First-principles data

PET-MAD-S 1.6 (machine-learned potential) run on CdK2SiTe4 [I-42m], +1.2% shear deformation between [110] and [001] finished: total energy per atom referenced to zero strain = 0.115 meV per atom, shear stress σs = 0.105 GPa
vdW-DF-cx run on InB4N5 [Imm2] finished: effective mass of electrons = 0.50 mₑ
PET-OMAD-S (machine-learned potential) run on In5PAs3Sb [Imm2] finished: E_form = -0.16 eV per atom
HSE06 run on intermetallic Ta2WMo3 [Amm2] finished: computed band-gap energy = 0.00 eV
r2SCAN run on Al4NAs2Sb [I-42m], 0.5 GPa finished: lowest zone-center optical phonon frequency (negative if imaginary) = 108.5 1/cm
r2SCAN run on 27R-SiC [R3m], (0001) biaxial strain, ε∥ = +1.6%, ε⊥ = 0 (remark: without LO-TO splitting) finished: highest optical phonon frequency at Γ = 943 1/cm; vs expt.: unstrained SiC (3-layer polytype, F-43m): highest zone-centre phonon 795 cm⁻¹ (Raman)
LDA run on NiAl7 [Fm-3m], on the lattice of TiAl7 finished: maximum spin magnetic moment on a single atom = 0.000 μ_B
r2SCAN run on In5AlAs3Bi3 [P3m1], -1% uniaxial strain along [11-20] finished: strain averaged over the two transverse directions = 0.274 %
r2SCAN run on Na2LiMoF6 (sodium lithium molybdenum fluoride) [Fm-3m] finished: maximum spin magnetic moment on a single atom = 1.930 μ_B
HSE06 run on monoclinic HfO2 [P21/c], +2% biaxial strain in the (010) plane finished: computed Eg (direct) = 5.814 eV; vs expt.: unstrained HfO2 (monoclinic, P21/c): smallest direct gap 5.61 eV (powder, 300 K, diffuse reflectance)
PBEsol run on NbZr2TiN4 (niobium zirconium titanium nitride) [Pmm2], cell parameters taken from HfZr2TiN4 finished: computed band-gap energy = 0.00 eV
r2SCAN run on wurtzite CdS [P63mc], +1% uniaxial strain along [1-100] finished: strain averaged over the two transverse directions = -0.369 %
PBEsol run on Y2CO [R-3m] (remark: doubtful: the average over energy may be far from the value at the Fermi level itself, and can even change the other way) finished: density of states N(E) averaged over approximately EF ± 0.4 eV = 0.249 states/eV per atom
PBEsol run on intermetallic SrZn2Al2 [I4/mmm] finished: bulk modulus = 63 GPa
LDA run on Mg5Se4Te [R3m] finished: hole conductivity effective mass (directional harmonic mean) = 0.477 mₑ
r2SCAN run on AlB4N5 [Imm2], +2% biaxial strain in the (001) plane finished: maximum first-shell bond length around boron = 1.643 Å, strain perpendicular to the (001) plane = -1.275 %